{"compound": "tetragonal LaCoZn₆", "space_group": "P4/mmm", "method": "DFT-PBEsol", "remark": "not the ground state", "volume [Å³ per atom]": 17.1}
{"compound": "rutile NbO₂", "space_group": "P4₂/mnm", "method": "DFT-HSE06", "average DOS within approximately ±0.2 eV of the Fermi level [states/eV per atom]": 0.316, "polycrystalline shear modulus in the Voigt-Reuss-Hill approximation [GPa]": 119.1, "Young's modulus (Voigt–Reuss–Hill average) [GPa]": 311.5, "energy relative to the I41/a phase [meV/atom]": 76.73, "ν_VRH": 0.308, "polycrystalline longitudinal sound velocity [km/s]": 8.485, "experiment": "NbO2 (tetragonal, I41/a): shear modulus 97.7 GPa (298 K, Hill average from single-crystal constants, ultrasonic pulse), Poisson's ratio 0.319 (296 K, Hill average from single-crystal constants, ultrasonic pulse), longitudinal speed of sound 7.832 km/s (296 K, Hill average from single-crystal constants, ultrasonic pulse)"}
{"compound": "tetragonal Co₂CuAl₃", "space_group": "P4/mmm", "system": "+1.5% biaxial (100) strain at constant perpendicular cell length", "method": "PET-OMat-S (machine-learned potential)", "elastic strain energy [meV/atom]": 5.385, "avg. in-plane stress (+ = tension) [GPa]": 4.548}
{"compound": "trigonal TlNiAlF₆", "space_group": "P312", "system": "+3.6% isotropic strain within the (0001) plane", "method": "GW (G0W0 from r2SCAN)", "remark": "doubtful: the step to a band edge, which was taken from another method's bands, may not hold here", "calculated bandgap [eV]": 7.76}
{"compound": "orthorhombic Au₂Cu₃NiGa₂", "space_group": "Amm2", "system": "fixed Au₂Cu₃NiSn₂ cell", "method": "MS-PBEl", "average DOS within approximately ±0.2 eV of the Fermi level [states/eV per atom]": 0.426}
{"compound": "hexagonal Zr₂FeAl₃", "space_group": "P6₃/mmc", "method": "DFT-PBEsol", "remark": "not the ground state", "unit cell dimension a [Å]": 5.215, "cell parameter along the c axis [Å]": 8.247, "crystallographic density D_x [g/cm3]": 5.458, "mean nearest-neighbor separation [Å]": 2.680}
{"compound": "monoclinic Pb₃Te₂Br₂", "space_group": "C2/m", "system": "-0.75% isotropic strain within the (001) plane", "method": "PET-MAD-S 1.6 (machine-learned potential)", "volume [Å³ per atom]": 38.3}
{"compound": "Mn₂AlB₂ MAB phase", "system": "+2.4% biaxial (100) strain at constant perpendicular cell length", "method": "PBEsol+DMFT", "maximum long-time d-shell magnetic moment in the paramagnetic phase [μ_B]": 0.609, "maximum instantaneous local moment of a d shell [μ_B]": 1.931, "m*/m_band": 1.765}
{"compound": "tetragonal Mg₂TiPb", "space_group": "P4/mmm", "system": "fixed Mg₂TiHg cell", "method": "DFT-PBEsol", "average DOS within approximately ±0.2 eV of the Fermi level [states/eV per atom]": 0.610, "average band velocity magnitude at E_F [10⁵ m/s]": 3.820, "polycrystalline shear modulus in the Voigt-Reuss-Hill approximation [GPa]": 54.30, "Young's modulus (Voigt–Reuss–Hill average) [GPa]": 135.4, "elastic tensor component C11 [GPa]": 148.2, "elastic tensor component C12 [GPa]": 77.30}
{"compound": "Mn3Al5", "space_group": "P4/mmm", "method": "rMS-RPBEl", "E_form [eV atom⁻¹]": -0.21}
{"compound": "trigonal SrCd₂As₂", "space_group": "P3̄m1", "system": "uniaxial strain ∥ [0001]: +1.6%", "method": "HSE06@PBE", "calculated bandgap [eV]": 0.74}
{"compound": "monoclinic CH₅NSe₂", "space_group": "Pc", "system": "at a pressure of 4 GPa", "method": "rVV10", "calculated lowest direct bandgap [eV]": 0.653}
{"compound": "rhombohedral BiSb₃S₃", "space_group": "R3̄m", "system": "+2% isotropic strain within the (0001) plane", "method": "r2SCAN-L", "average DOS within approximately ±0.4 eV of the Fermi level [states/eV per atom]": 0.102}
{"compound": "triclinic C₄H₅BrN₂O", "space_group": "P1̄", "system": "at a pressure of 3 GPa", "method": "r2SCAN+D3(BJ)", "maximum first-shell bond length around hydrogen [Å]": 1.091, "volume strain ε_V [%]": -14.57}
{"compound": "cubic CsAsCl₆", "space_group": "F4̄3m", "method": "DFT-HSE06", "bulk modulus B_0 [GPa]": 4}
{"compound": "SbAlCl6", "space_group": "C2/m", "method": "DD-r2SCANH", "calculated bandgap [eV]": 6.18}
{"compound": "tetragonal Ba₂RuPbS₆", "space_group": "P4/mmm", "system": "at a pressure of 1 GPa", "method": "DFT-PBEsol", "volume [Å³ per atom]": 24.0}
{"compound": "tetragonal Co₄RuAl₃", "space_group": "P4mm", "method": "PET-OMat-S (machine-learned potential)", "lowest optical-branch frequency at the BZ center (negative for an imaginary mode) [cm^-1]": 113.3}
{"compound": "ZrTi2WC4", "space_group": "C2/m", "method": "SOGGA11", "volume [Å³ per atom]": 11.0}
{"compound": "monoclinic CoSn₂Si₂", "space_group": "C2/m", "method": "DFT-HSE06", "calculated bandgap [eV]": 0.00}
{"compound": "tetragonal CO₂", "space_group": "P4₂/mnm", "method": "DFT (LDA)", "elastic tensor component C33 [GPa]": 26.75, "elastic tensor component C44 [GPa]": 13.77, "ν_VRH": 0.291, "experiment": "CO2 (Pa-3): Poisson's ratio 0.26 (80 K)"}
{"compound": "Rb2Al2BiAsH2", "space_group": "Pm", "system": "-0.8% uniaxial strain along [010]", "method": "DFT-PBEsol", "effective mass of electrons [m_e]": 0.12}
{"compound": "triclinic C₁₈H₁₀Cl₂O₂S₂", "space_group": "P1̄", "method": "DFT (LDA)", "calculated lowest direct bandgap [eV]": 1.247, "experiment": "optical gap 2.08 eV (295 K, optical spectroscopy)"}
{"compound": "monoclinic AuBiTe", "space_group": "C2/c", "system": "+1.6% isotropic strain within the (001) plane", "method": "DFT-HSE06", "unit cell dimension a [Å]": 12.36, "b [Å]": 4.808, "cell parameter along the c axis [Å]": 12.73, "crystallographic density D_x [g/cm3]": 9.743, "mean nearest-neighbor separation [Å]": 2.755, "minimum distance from Au to its nearest neighbors [Å]": 2.732}